Task: estimate the PBEsol result for Pb4Sn3S7 (space group Imm2) (-4.5% uniaxial strain along [100]).
Answer: strain energy 9.754 meV atom⁻¹ and applied uniaxial stress (σ > 0 for tension) -2.695 GPa

In experiments on C16H10O4S10 (P-1), the volume is 13.41 Å³/atom (110 K, diffraction).
Q: What does rev-vdW-DF2 give for C16H10O4S10 (space group P-1)?
A: The atomic volume is 13.3 Å³ per atom.